1. ordered Sn0.75Ge0.25O2 (space group Immm, #71), neutral missing O atom (v_O) (site 3 of 3), periodic cell with 24 atoms: HSE06@PBE calculated widest gap near the Fermi level 1.155 eV, calculated gap between filled and empty levels 1.155 eV
2. ordered Ga1.5Al0.5O3 (space group R3, #146), neutral missing O atom (v_O) (site 2 of 2), periodic cell with 40 atoms: HSE06@PBE calculated widest gap near the Fermi level 3.647 eV, calculated gap between filled and empty levels 3.647 eV [measured: Ga1.5Al0.5O3 (alloy, monoclinic beta, C2/m): band gap = 5.15 eV (film, XPS energy loss onset)]
3. ordered Si2.5Ge1.5C (space group C2, #5): PBE calculated widest gap near the Fermi level 0.622 eV, calculated gap between filled and empty levels 0.622 eV
4. SrSi6N8 (space group Imm2, #44): LAK calculated widest gap near the Fermi level 4.072 eV, calculated gap between filled and empty levels 4.072 eV [measured: band gap = 3.6 eV (powder, diffuse reflectance edge)]
5. HfZrSi2O8 (space group I-4m2), neutral Hf-on-Si antisite (site 2 of 2), 36-atom cell: HSE06@PBE calculated widest gap near the Fermi level 6.878 eV, calculated gap between filled and empty levels 6.878 eV
6. AlGa2ScO6 (space group R3, #146): r2SCAN+D3(BJ) calculated widest gap near the Fermi level 4.888 eV, calculated gap between filled and empty levels 4.888 eV
7. Sc3Al2N5 (space group C2/m), Si substituting for N (next to 4 Al and 2 Sc), 1 in 15: PBE calculated widest gap near the Fermi level 0.374 eV, calculated gap between filled and empty levels 0.000 eV
8. AlIn5P4As2 (space group P3m1, #156), neutral Al-on-In antisite (Al_In) (site 4 of 5), periodic cell with 36 atoms: LDA calculated widest gap near the Fermi level 0.415 eV, calculated gap between filled and empty levels 0.415 eV
9. ordered Ge1.5Si1.5N4 (space group P-6, #174), Ga on the Ge site (Ga_Ge), 1 in every 6 substituted: HSE06 (remark: doubtful: the moment doesn't fit the electron count, so bands are partly filled on this k-mesh) calculated widest gap near the Fermi level 3.686 eV, calculated gap between filled and empty levels 0.000 eV, net spin moment of the cell 0.500 μB, largest spin moment on one atom 0.255 μB
10. wurtzite cadmium sulfide (space group P63mc, #186), neutral missing S atom (v_S), periodic cell with 36 atoms: PBE calculated widest gap near the Fermi level 1.511 eV, calculated gap between filled and empty levels 1.511 eV [measured: undoped CdS (hexagonal, P63mc): band gap = 2.42 eV]
11. Zn2Mg2SSe3 (space group P3m1, #156), Al on the Zn site (Al_Zn) (next to 4 Se), 25% Al substitution: HSE06 calculated widest gap near the Fermi level 1.545 eV, calculated gap between filled and empty levels 0.000 eV
12. ordered Al0.2Sc0.8N (space group I4/m, #87): HSE06 calculated widest gap near the Fermi level 1.288 eV, calculated gap between filled and empty levels 1.288 eV
13. MgZn4O5 (space group Cm), neutral Mg-on-Zn antisite (site 1 of 4), 30-atom cell: PBE0@PBE calculated widest gap near the Fermi level 3.691 eV, calculated gap between filled and empty levels 3.691 eV [measured: Zn0.8Mg0.2O (alloy, wurtzite, P63mc): optical gap = 3.75 eV (film, 300 K, nominal composition, Mg fraction 0.1725 by EDX, Tauc plot of absorption)]
14. ordered Mg0.5Zn0.5O (space group P3m1, #156), N on the O site (N_O) (next to 3 Mg and 1 Zn), 1 in every 18 substituted: WC calculated widest gap near the Fermi level 1.134 eV, calculated gap between filled and empty levels 0.149 eV [measured: Mg0.5Zn0.5O (alloy, P63mc): band gap = 4.5 eV (film)]
15. zinc germanium nitride (space group R-3m, #166), Mg on the Zn site (Mg_Zn), 1 in every 7 substituted: LDA calculated widest gap near the Fermi level 0.837 eV, calculated gap between filled and empty levels 0.837 eV [measured: undoped ZnGeN2 (Pna21): band gap = 3.4 eV (photoluminescence)]
16. TlBiSe2 (space group R-3m), under +2% of biaxial strain in the (0001) plane (on the ordered crystal's own axes): HSE06 calculated widest gap near the Fermi level 0.484 eV, calculated gap between filled and empty levels 0.484 eV
17. wurtzite boron nitride, neutral missing N atom (v_N), periodic cell with 48 atoms: PBE calculated widest gap near the Fermi level 3.576 eV, calculated gap between filled and empty levels 0.273 eV [measured: undoped BN (phase not stated): band gap = 6.4 eV (300 K, indirect)]
18. Be5O4S (space group R3m, #160): PBE+D3(BJ) calculated widest gap near the Fermi level 0.841 eV, calculated gap between filled and empty levels 0.841 eV
19. 2H-molybdenum disulfide: HSE06 calculated widest gap near the Fermi level 1.511 eV, calculated gap between filled and empty levels 1.511 eV
20. CdHgSTe (space group P-4m2, #115), neutral missing Hg atom (v_Hg), periodic cell with 32 atoms: BLYP+D3 calculated widest gap near the Fermi level 0.396 eV, calculated gap between filled and empty levels 0.000 eV
21. cubic SrTiO3 (space group Pm-3m), In substituting for Ti, 25% In: mBJ calculated widest gap near the Fermi level 3.366 eV, calculated gap between filled and empty levels 0.000 eV [measured: undoped SrTiO3 (cubic perovskite, Pm-3m): band gap = 3.3 eV (indirect, approximate)]
22. Ga2S2Te (space group I41md, #109), neutral Te-on-S antisite (Te_S), periodic cell with 30 atoms: HSE06@PBE calculated widest gap near the Fermi level 2.447 eV, calculated gap between filled and empty levels 2.447 eV
23. galena (lead sulfide) (space group Fm-3m, #225), Sb on the Pb site (Sb_Pb), 1 in every 16 substituted: PBE calculated widest gap near the Fermi level 0.561 eV, calculated gap between filled and empty levels 0.000 eV [measured: undoped PbS (galena, Fm-3m): band gap = 0.4 eV]
24. rutile ZnF2 (space group P42/mnm), Hg substituting for Zn, 1 in 16: LDA calculated widest gap near the Fermi level 2.763 eV, calculated gap between filled and empty levels 2.763 eV [measured: undoped ZnF2 (P42/mnm): band gap = 7.0 eV]